Calculated properties

When trigonal Cs2Na12S7 [P-3] is calculated with r2SCAN, the volume is 23.9 Å³/atom.
When Ba4Ta2O9 [C2/c] is calculated with r2SCAN, the volume is 16.6 Å³/atom. Experimentally, Ba4Ta2O9 (P63/m) has a volume of 17.83 Å³/atom (diffraction).